Computed values

- HfZrC2 [R-3m, #166]: PET-OMat-S (machine-learned potential) volume 12.8 Å³/atom
- B6N3AsP2 [P31m, #157]: DFT (PBE) volume 9.2 Å³/atom
- InGa2Al9N12 [P31m, #157]: DFT (PBEsol) volume 11.0 Å³/atom
- Hf2SnSiO8 [I-4m2, #119]: DFT (PBEsol) volume 11.9 Å³/atom
- In2AlGaO6 [R3]: MACE-MPA-0 (machine-learned potential) volume 11.0 Å³/atom
- Hf3Zr3N6SO2 [Cm]: DFT (PBEsol) volume 12.5 Å³/atom
- MgZnSi2O6 [R3]: MACE-MPA-0 (machine-learned potential) volume 9.1 Å³/atom
- rutile magnesium fluoride: DFT-LDA volume 10.7 Å³/atom; vs measured: volume = 10.73 Å³/atom (diffraction)
- CaMg2Bi2 [P-3m1]: PW91 volume 30.9 Å³/atom; vs measured: volume = 29.76 Å³/atom (diffraction)
- Li3Al2GaO6 [C2/m, #12]: PET-OMat-S+D3(BJ) (machine-learned potential) volume 8.3 Å³/atom
- scheelite-type strontium tungstate: PET-MAD-S 1.6 (machine-learned potential) volume 14.6 Å³/atom
- Zr2N [P42/mnm, #136]: PET-MAD-S 1.6 (machine-learned potential) volume 16.2 Å³/atom
- PbSi2Ge3 [Imm2, #44]: PET-OMat-S (machine-learned potential) volume 25.0 Å³/atom
- PbSnSTe [R3m, #160]: DFT-LDA volume 27.3 Å³/atom
- In5GaN6 [P31m, #157]: PET-MAD-S 1.6+D3(BJ) (machine-learned potential) volume 14.6 Å³/atom
- TaVCN [Cm]: r2SCAN meta-GGA volume 10.0 Å³/atom
- Nb [Im-3m]: CHGNet 0.3.0 (machine-learned potential) volume 18.5 Å³/atom; vs measured: volume = 18.07 Å³/atom (diffraction)
- BaSrZrSnO6 [Pmmm, #47]: rigid-ion Morse (force field) volume 14.2 Å³/atom
- zirconium nitride [P63/mmc, #194]: DFT (PBEsol) volume 11.8 Å³/atom; vs measured: ZrN (Fm-3m): volume = 11.99 Å³/atom (diffraction)
- Ti2AlN [P63/mmc, #194]: DFT (PBE) volume 13.2 Å³/atom
- MgCdF4 [P4/mmm]: DFT (PBEsol) volume 11.6 Å³/atom
- w-boron nitride: r2SCAN meta-GGA volume 5.9 Å³/atom; vs measured: BN (F-43m): volume = 5.91 Å³/atom (diffraction)
- cesium hexachloroplatinate [Fm-3m, #225]: MACE-MPA-0 (machine-learned potential) volume 34.0 Å³/atom; vs measured: volume = 29.35 Å³/atom (diffraction)
- Mn2Fe3 [Fmmm, #69]: MEAM (force field) volume 11.9 Å³/atom